DFT results

[DFT-r2SCAN] trigonal AgScMnCl6 (P312, No. 149): calculated band gap = 2.47 eV
[DFT-HSE06] tetragonal TaNb2Mo2Rh (I4mm, No. 107), P = 12 GPa: calculated band gap = 0.00 eV
[HISS+SOC] trigonal Ga5Al3TeSe7 (P3m1, No. 156), -2.25% biaxial (0001) strain at constant perpendicular cell length: calculated band gap = 0.57 eV
[DFT-r2SCAN] ZrSiC2 (P3m1), at 7.5 GPa: calculated band gap = 1.03 eV
[TASK] tetragonal MgZnO2 (P-4m2, No. 115), P = 4.5 GPa: calculated band gap = 3.66 eV; vs experimental value: Mg0.5Zn0.5O (alloy): band gap 4.5 eV (film, metastable solid solution)
[DFT-HSE06] hexagonal Sc2AlO (P63/mmc, No. 194): calculated band gap = 0.00 eV
[DFT-HSE06] MgHg4STe4 (Imm2), -3% uniaxial strain along [001]: calculated band gap = 0.37 eV
[DFT-HSE06] rhombohedral MoPd3Se8 (R-3, No. 148): calculated band gap = 0.00 eV
[MS-B86bl] Pb3Sn2SeTe4 (I4mm), -1.2% uniaxial strain along [100]: calculated band gap = 0.21 eV
[CAM-B3LYP] tetragonal RbSrH2F (P4/mmm, No. 123), using the RbCaH2F cell parameters: calculated band gap = 6.57 eV
[DFT-HSE06] trigonal Ca2CdZn3Se6 (P3m1, No. 156): calculated band gap = 2.19 eV
[DFT-HSE06] Cs2ZnO2 (Ibam): calculated band gap = 3.41 eV
[HSEsol+SOC] tetragonal ZrVSb (I4/mmm, No. 139): calculated band gap = 0.00 eV
[DFT-HSE06] BaZn2 (P6/mmm): calculated band gap = 0.00 eV
[AM05] orthorhombic Tl2Au2Se3S (Amm2, No. 38): calculated band gap = 0.00 eV
[M08-HX] triclinic SrCu2SiS3Se (P1, No. 1), under biaxial strain of -0.8% in the (001) plane: calculated band gap = 4.94 eV
[DFT-PBEsol] wurtzite InAs, under biaxial strain of -1.5% in the (0001) plane: calculated band gap = 0.00 eV; vs experimental value: InAs (wurtzite, P63mc): band gap 0.48 eV (nanostructure, 10 K, polarized photocurrent spectroscopy)
[DFT (LDA)] alpha-O (C2/m, No. 12), P = 4.5 GPa: calculated band gap = 0.77 eV
[PBEsol+D3(BJ)] tetragonal Zn2SnSiN4 (I-4, No. 82): calculated band gap = 1.43 eV
[DFT (LDA)] orthorhombic MgCuZn2 (Cmmm, No. 65), using the MgAgZn2 cell parameters: calculated band gap = 0.00 eV
[AM05+SOC] tetragonal YZrInGa (P4mm, No. 99): calculated band gap = 0.00 eV
[WC] tetragonal MgLaAgSi2 (I-4m2, No. 119): calculated band gap = 0.00 eV
[DFT-HSE06] WRh3 (P63/mmc): calculated band gap = 0.00 eV
[optB88-vdW] tetragonal Mo2RuAl (P4mm, No. 99), using the Mo2RuCu cell parameters: calculated band gap = 0.00 eV
[HLE16] rhombohedral Hg2Zn2S3Se (R3m, No. 160): calculated band gap = 1.42 eV
[r2SCAN+SOC] tetragonal CaPtAsN (P4/nmm, No. 129): calculated band gap = 0.00 eV
[DFT-HSE06] trigonal Mg2Hg2Se3Te (P3m1, No. 156), +2% biaxial (0001) strain at constant perpendicular cell length: calculated band gap = 0.77 eV
[optB88-vdW] monoclinic AlLa2 (C2/c, No. 15): calculated band gap = 0.00 eV
[OFR2] SrRhGa (P4/nmm), +1.5% biaxial strain in the (001) plane, other dimensions held: calculated band gap = 0.00 eV
[HSE12s] Zr2Zn3Si (Pmm2): calculated band gap = 0.00 eV
[HSE12s+SOC] tetragonal Ta5MoSi2 (P-4m2, No. 115): calculated band gap = 0.00 eV
[MS-PBEl] monoclinic AgAl5 (P2/m, No. 10): calculated band gap = 0.00 eV